DFT results

Calculations on SrPdPO6 (P312) with PBEsol (remark: without LO-TO splitting) yield a highest phonon wavenumber at q = 0 (without LO–TO splitting) of 730 1/cm.

Calculations on Fe6SnSi (P4/mmm) (no spin) with LDA (VWN) (remark: doubtful: it includes the strain energy of another functional's geometry) yield a total energy with respect to the ferromagnetically initialised solution of 104.6 meV per Fe atom.

With PET-OMAD-S (machine-learned potential), we obtain for Hg3Bi3Te5Se (Cm) (remark: doubtful: the cells may differ in a second way, such as a distortion that only some of them made, so their differences needn't come from the stated change) a cell volume per atom of 30 A^3/atom.

Measurements on LaGaO3 (R-3c) find a volume of 11.91 Å³/atom (diffraction). With r2SCAN, we obtain for rhombohedral LaGaO3 (R-3c) a cell volume per atom of 12 A^3/atom.

With r2SCAN, we obtain for V6O (P-31m) a mass density of 6.172 g/cm³, an average nearest-neighbor distance of 1.984 Å, a unit cell dimension a of 4.646 Å, a lattice constant c of 4.629 Å and a mean distance between the V site and its first-shell neighbors of 1.984 Å.

With MACE-MPA-0 (machine-learned potential), we obtain for Mo3Co3Cu (R3m) (at p = 8 GPa) a cell volume per atom of 13 A^3/atom.

With HSE06+BSE, we obtain for Rb2MnCl4 (I4/mmm) an E_b^exc of the direct-exciton ground state of 1.511 eV, an excitation energy of the lowest-lying bright excitonic state of 5.052 eV and a refractive index at 589 nm including excitonic effects of 1.699.

Calculations on CaYLi2Ga2 (P-3m1) with r2SCAN yield a formation energy per atom of -0.4 eV per atom.

Calculations on InCr4NiSe8 (F-43m) (uniaxial [001] strain of +0.75%) with HSE06 (remark: doubtful: the run may have ended in a false, metastable or unconverged electronic or spin state) yield a calculated bandgap energy of 0.0 eV.

With optPBE-vdW, we obtain for Ti3Co2NiSi3 (Cm) (under biaxial strain of -0.75% in the (001) plane) an electronic density of states near the Fermi level (within about 0.2 eV) of 0.552 states/eV per atom.

With PET-OMat-S (machine-learned potential), we obtain for AgCoCu2Al6 (P3m1) a formation energy per atom of -0.2 eV per atom.

With r²SCAN+D3(BJ), we obtain for VMo3S7Se (Cm) (uniaxial [001] strain of -3%) a distance from Se to its farthest first-shell neighbor of 2.517 Å and a strain averaged over the two transverse directions of 0.611 %.

Calculations on Au2CuSnTe4 (I-42m) with HSE06 yield a calculated bandgap energy of 0.0 eV.

Calculations on CdPb3S3Se (R3m) with r2SCAN yield a formation energy per atom of -0.7 eV per atom.

With LDA, we obtain for Ca2LaPt2PdSn3 (Amm2) an electronic density of states near the Fermi level (within about 0.2 eV) of 0.513 states/eV per atom.

With HSE06, we obtain for Al2O6BrCl (R3m) (in the Tl2O6BrCl lattice) a calculated minimum direct band gap of 3.209 eV.

Calculations on V2CrCu (P4/mmm) with rSCAN yield an electronic density of states near the Fermi level (within about 0.2 eV) of 0.933 states/eV per atom and a mean Fermi velocity ⟨v_F⟩ of 2.561 10⁵ m/s.

With r2SCAN, we obtain for NbPO5 (P4/nmm) a formation energy per atom of -2.8 eV per atom.

With r²SCAN-L, we obtain for HfTiAsSb (P3m1) (P3m1 order with 12% unlike pairs) (remark: doubtful: it includes the strain energy of another functional's geometry) a formation energy per atom of -0.7 eV per atom.

With PBEsol, we obtain for CsHAs2MoO9 (P2_1/c) (remark: doubtful: two programs disagree under PBEsol) a calculated bandgap energy of 3.2 eV.

Calculations on BrI (Cmcm) with HSE06+D3 yield a cell volume per atom of 42 A^3/atom.

Calculations on YLuK2F8 (P4/mmm) with PBEsol yield a harmonic average of the effective mass of holes over crystal directions of 2.621 m_0.

Calculations on C14H8Se2 (P2_1/c) with r²SCAN+D3(BJ) (remark: doubtful: two programs disagree under rVV10) yield an average electron effective mass of 2.16 m_0.

Calculations on Pt6PbAl (P4/mmm) with PET-OMat-S (machine-learned potential) yield a compression modulus of 183 GPa.

In experiments on SiO2 (phase not stated), the band gap is 8.8 eV (approximate value). Calculations on SiO2 (C2/m) with B3LYP yield a calculated bandgap energy of 8.3 eV.

Calculations on IrPb (P63/mmc) with r2SCAN yield a Debye temperature from elastic wave velocities of 216.2 K.

With HSE06+BSE, we obtain for CsRbLi2Br4 (Imm2) (+1.2% [100]/[010] shear strain) an E_b^exc of the direct-exciton ground state of 0.664 eV, an excitation energy of the lowest-lying bright excitonic state of 4.654 eV and a refractive index at 589 nm including excitonic effects of 1.835.

With evGW@r²SCAN, we obtain for ordered Ge1.5Si1.5N4 (C2) (in the Sn3Si3N8 lattice) a calculated bandgap energy of 3.3 eV.

With PBEsol, we obtain for a sheet of ordered PbS0.5Se0.5 (biaxial in-plane strain ε = +1.6%) (remark: doubtful) a harmonic average of the effective mass of holes over crystal directions of 0.205 m_0.

Calculations on MgPtGa (I4mm) with HSE06 (remark: doubtful: it includes the strain energy of another functional's geometry) yield a formation energy per atom of -0.7 eV per atom.

With PET-MAD-S 1.6 (machine-learned potential), we obtain for InGaB2As4 (Cm) a compression modulus of 88 GPa.

With PBEsol+SOC, we obtain for Sc2NiAlO6 (R3) a magnetization M of 0.1 Bohr magnetons per atom.